* YPd2Si (P63/mmc), (10-10)-oriented surface, 3.7 Å slab: HISS DOS within ~0.2 eV of E_F 0.325 states/eV per atom
* LaZnAsN (P63mc), (11-20)-oriented surface, 10.0 Å slab: LDA workfunction 4.24 eV
* Rh2PtAl (I-4m2), neutral Al-on-Pt antisite defect, 32-atom supercell, referenced to the pure elements: LAK (remark: doubtful: it includes the strain energy of another functional's geometry) formation energy E_f -1.34 eV
* Zr4CuSe4S4 (I-4m2), O dopant on a S site, 1 in every 8 substituted: PBEsol DOS within ~0.4 eV of E_F 0.299 states/eV per atom
* BaPd3Ge (Imma), Si dopant on a Ge site, 1 in every 6 substituted: HSE06 substitutional energy -0.26 eV
* TiNb2Al9 (Fmmm), neutral vacant Nb site, 36-atom supercell, referenced to the pure elements: HSE06 (remark: doubtful: it includes the strain energy of another functional's geometry) formation energy E_f 2.97 eV
* CoCu5Sn6 (R-3), (11-20) surface, 7.0 Å film: PBEsol specific surface energy 1.09 J m-2
* AlB2-type manganese diboride: LDA DOS within ~0.4 eV of E_F 0.237 states/eV per atom, largest single-site spin moment (m_max) 2.641 Bohr magnetons [measured: ordered moment = 2.6 μB (powder, for Mn, neutron diffraction)]
* TaNbRh6Co6Al2 (Imm2): MACE-MPA-0 (machine-learned potential) Hill shear modulus 68.00 GPa, Young's modulus (Voigt–Reuss–Hill average) 184.1 GPa, highest zone-center phonon frequency of the computed cell 298.0 cm⁻¹, excess enthalpy over a mechanical mixture of Amm2 TaRh3Co3Al and Amm2 NbRh3Co3Al -0.731 meV atom⁻¹, ν_H 0.353, longitudinal sound speed in the polycrystalline material 5.461 km s⁻¹
* MgMnAu2, (110) thin film, about 9 Å thick, with zinc in place of the outermost magnesium: PBEsol (remark: doubtful) DOS within ~0.2 eV of E_F 0.484 states/eV per atom, spin polarization near the Fermi level -8.29 %
* A15 Mo3Pt (Pm-3n): AM05 cell volume per atom 15.2 Å3/atom [measured: volume = 15.50 Å³/atom (diffraction)]
* Mn2FeAl3 (P4/mmm), (101)-oriented surface, 5.4 Å slab: SevenNet-0 (machine-learned potential) specific surface energy 1.88 J m-2